Simulation summary

With PET-OMat-S (machine-learned potential), we obtain for Co4C2AsCl (space group P-6m2) a lowest zone-center optical phonon frequency (negative if imaginary) of -42.72 cm⁻¹.

Calculations on MgCu2-type ZrW2 (-3.6% biaxial strain in (001), no Poisson relaxation) with EAM (force field) yield a lowest zone-center optical phonon frequency (negative if imaginary) of 79.78 cm⁻¹.

Calculations on HfTiVN3 (space group P3m1) with PET-OMat-S (machine-learned potential) yield a lowest zone-center optical phonon frequency (negative if imaginary) of 121.2 cm⁻¹.

Calculations on anatase TiO2 (space group I41/amd) (uniaxially strained by -1.5% along [001]) with DFT (PBE) yield a lowest zone-center optical phonon frequency (negative if imaginary) of 112.1 cm⁻¹, a one-third of the trace of the high-frequency dielectric tensor of 6.728, a directionally averaged long-wavelength refractive index of 2.594 and an optical birefringence (extraordinary minus ordinary) of -0.103. Measurements on unstrained TiO2 (anatase, I41/amd) find an electronic permittivity of 6.25 (single crystal, from square of refractive index), a refractive index of 2.56 (single crystal, at 589 nm, natural mineral) and a size of the birefringence of 0.0732 (at 589 nm, 298 K).

Calculations on ordered InGa0.5Al0.5O3 (space group P-6m2) (biaxially strained by +1% in the (0001) plane) with DFT (PBE) yield a lowest zone-center optical phonon frequency (negative if imaginary) of 86.12 cm⁻¹.

With MACE-MPA-0+D3(BJ) (machine-learned potential), we obtain for Na3InF6 (space group Fm-3m) a lowest zone-center optical phonon frequency (negative if imaginary) of -133.3 cm⁻¹.

With MACE-MPA-0 (machine-learned potential), we obtain for As2Sn2O7 (space group Fd-3m) a lowest zone-center optical phonon frequency (negative if imaginary) of -291.8 cm⁻¹.

Calculations on MgZn2S3 (space group Imm2) with DFT (PBEsol) yield a lowest zone-center optical phonon frequency (negative if imaginary) of 87.21 cm⁻¹, a one-third of the trace of the high-frequency dielectric tensor of 5.326 and a directionally averaged long-wavelength refractive index of 2.308.

With PET-OMat-S (machine-learned potential), we obtain for HfVO4 (space group Pmn21) a lowest zone-center optical phonon frequency (negative if imaginary) of 43.31 cm⁻¹.

With DFT (PBEsol), we obtain for BiScO3 (space group P4mm) a lowest zone-center optical phonon frequency (negative if imaginary) of -112.8 cm⁻¹.

Calculations on a two-dimensional crystal of MoSSe (both in-plane lattice constants changed by +1.2%) with DFT (PBEsol) yield a lowest zone-center optical phonon frequency (negative if imaginary) of 119.7 cm⁻¹.

With PBE+D3, we obtain for ordered Cs0.5Na0.5F (space group P4/mmm) a lowest zone-center optical phonon frequency (negative if imaginary) of -140.8 cm⁻¹.

Calculations on LaCuOSe (space group P4/nmm) (biaxially strained by +2% in the (001) plane) with DFT (PBE) yield a lowest zone-center optical phonon frequency (negative if imaginary) of 24.24 cm⁻¹, a one-third of the trace of the high-frequency dielectric tensor of 8.184 and a directionally averaged long-wavelength refractive index of 2.861.

With DFT (PBEsol), we obtain for AuAgHg2 (space group Fm-3m) a lowest zone-center optical phonon frequency (negative if imaginary) of 79.16 cm⁻¹.

With DFT (PBEsol), we obtain for ordered Ga0.5Al0.5N (space group P4/mmm) a lowest zone-center optical phonon frequency (negative if imaginary) of 223.4 cm⁻¹, a one-third of the trace of the high-frequency dielectric tensor of 6.497, a directionally averaged long-wavelength refractive index of 2.549 and an optical birefringence (extraordinary minus ordinary) of 0.004. Experiment gives Ga0.5Al0.5N (alloy, P63mc) an electronic permittivity of 4.4 (film, in the basal plane, infrared ellipsometry).

With MACE-MPA-0 (machine-learned potential), we obtain for tetragonal BaTiO3 (space group P4mm) (-0.5% uniaxial strain along [001]) a lowest zone-center optical phonon frequency (negative if imaginary) of -158.2 cm⁻¹.